orthorhombic Y$_6$Au$_2$Al intermetallic [Immm, No. 71] was studied in r²SCAN, where its mean atomic volume equals 27.4 A^3/atom.
hexagonal Zn$_{15}$Ga intermetallic [P-6m2, No. 187] was studied in r²SCAN, where its mean atomic volume equals 14.8 A^3/atom.
Within r²SCAN, Na2LiOCl [P4/mmm] is found to have a mean atomic volume of 15.5 A^3/atom.
Within r²SCAN, tetragonal Zr$_5$GaSn$_2$ intermetallic [I4/mcm, No. 140] is found to have a mean atomic volume of 21.6 A^3/atom.
YAc3P2N6 [P-3m1] was studied in r²SCAN, where its mean atomic volume equals 16.6 A^3/atom.
tetragonal calcium palladium zinc silicide (Ca$_2$Pd$_4$ZnSi$_3$) [P-4m2, No. 115] was studied in r²SCAN, where its mean atomic volume equals 17.7 A^3/atom.
trigonal K$_2$PaP$_2$O$_8$ [P-3, No. 147] was studied in r²SCAN, where its mean atomic volume equals 17.3 A^3/atom.
tetragonal ScZrCoRu intermetallic [P4mm, No. 99] was studied in r²SCAN, where its mean atomic volume equals 16.5 A^3/atom.
Within r2SCAN+rVV10, rhombohedral rubidium sodium neptunium selenide (Rb$_4$NaNp$_3$Se$_8$) [R-3m, No. 166] is found to have a mean atomic volume of 31.1 A^3/atom.
Within r2SCAN+rVV10, monoclinic NbNaOCl$_4$ [C2, No. 5] is found to have a mean atomic volume of 22.6 A^3/atom.
Within r²SCAN, tetragonal WCr$_8$ intermetallic [I4/mmm, No. 139] is found to have a mean atomic volume of 13.2 A^3/atom.
monoclinic Y$_2$Zr$_3$Ni$_4$ intermetallic [P2$_1$/c, No. 14] was studied in r²SCAN, where its mean atomic volume equals 19.0 A^3/atom.
Na4Cd3MoO8 [R-3m] was studied in r²SCAN, where its mean atomic volume equals 12.6 A^3/atom.
orthorhombic UTeSe [Pnma, No. 62] was studied in r2SCAN+rVV10, where its mean atomic volume equals 26.3 A^3/atom.
Within r²SCAN, cubic YPt$_2$ intermetallic [Fd-3m, No. 227] is found to have a mean atomic volume of 18.6 A^3/atom. In experiments on YPt2 (Fd-3m), the volume is 18.34 Å³/atom (diffraction).
monoclinic manganese monosilicide (MnSi) [P2$_1$/c, No. 14] was studied in r²SCAN, where its mean atomic volume equals 11.7 A^3/atom. Measurements on MnSi (P213) find a volume of 11.82 Å³/atom (diffraction).
Within r²SCAN, YSn [Cmcm] is found to have a mean atomic volume of 27.6 A^3/atom.
Within r²SCAN, hexagonal LaSc$_2$Cu$_9$ intermetallic [P6$_3$/mmc, No. 194] is found to have a mean atomic volume of 15.1 A^3/atom.
monoclinic AgIn$_5$Ga intermetallic [C2/c, No. 15] was studied in r²SCAN, where its mean atomic volume equals 24.0 A^3/atom.
Within r²SCAN, hexagonal ScW$_2$ intermetallic [P6$_3$/mmc, No. 194] is found to have a mean atomic volume of 18.4 A^3/atom.
tetragonal barium gold gallium germanide (BaAuGa$_2$Ge) [I4mm, No. 107] was studied in r²SCAN, where its mean atomic volume equals 22.7 A^3/atom.
monoclinic tantalum vanadium iridium germanide (TaVIr$_2$Ge$_2$) [Pm, No. 6] was studied in r²SCAN, where its mean atomic volume equals 17.1 A^3/atom.
BaGa2I8 [C2/m] was studied in r2SCAN+rVV10, where its mean atomic volume equals 43.5 A^3/atom.
Within r²SCAN, orthorhombic Zr$_4$Ru$_3$Zn intermetallic [Pmmm, No. 47] is found to have a mean atomic volume of 17.6 A^3/atom.
tetragonal LaYAg intermetallic [I4mm, No. 107] was studied in r²SCAN, where its mean atomic volume equals 29.3 A^3/atom.
triclinic tribarium tungstate (Ba$_3$WO$_6$) [P-1, No. 2] was studied in r²SCAN, where its mean atomic volume equals 17.4 A^3/atom.
orthorhombic magnesium vanadium oxide (MgV$_3$O$_7$) [Pnma, No. 62] was studied in r2SCAN+U, where its mean atomic volume equals 12.0 A^3/atom.
rhombohedral europium vanadium fluoride (EuVF$_6$) [R-3, No. 148] was studied in r2SCAN+U, where its mean atomic volume equals 15.4 A^3/atom.
Within r2SCAN+rVV10, triclinic Sb$_{17}$S$_{27}$ [P1, No. 1] is found to have a mean atomic volume of 25.3 A^3/atom.
ScTa2Ru3 [P4/mmm] was studied in r²SCAN, where its mean atomic volume equals 15.9 A^3/atom.
rhombohedral La$_2$Cu$_{15}$Al$_2$ intermetallic [R-3m, No. 166] was studied in r²SCAN, where its mean atomic volume equals 14.3 A^3/atom.
monoclinic Y$_2$NiZn intermetallic [P2$_1$/m, No. 11] was studied in r²SCAN, where its mean atomic volume equals 21.6 A^3/atom.